Computed values

Be2Cd2S3Te(11-20) surface in No. 156, 9.8 Å thick by DFT (PBE) => valence band maximum below the vacuum level 5.13 eV
Zn2Cd3S5(010) surface in No. 8, 6.0 Å thick by DFT (PBE) => valence band maximum below the vacuum level 5.93 eV
SnGe(11-20) surface in No. 166, film thickness: 8.8 Å, termination: H by DFT (PBE) => valence band maximum below the vacuum level 4.53 eV
zinc-blende ScN in F-43m, (110) surface, 6.8 Å film by DFT (PBE) => valence band maximum below the vacuum level 3.61 eV
Zn2SrN2(11-20) surface in No. 164, 7.1 Å thick by r2SCAN+D4 => valence band maximum below the vacuum level 3.44 eV
AlBN2(010) surface in No. 8, 5.3 Å thick by DFT (PBEsol) => valence band maximum below the vacuum level 5.11 eV
α-germanium monoselenide in No. 62, two-dimensional (2D) nanosheet, thickness of 2 layers by HSE06@PBE => valence band maximum below the vacuum level 4.80 eV; vs experimental value: GeSe (orthorhombic (GeS-type, Pnma)): ionisation energy 5.47 eV (photoemission)
Sb2OTe2 in No. 12, two-dimensional (2D) nanosheet, thickness of 2 layers by PBE+D3 => valence band maximum below the vacuum level 4.14 eV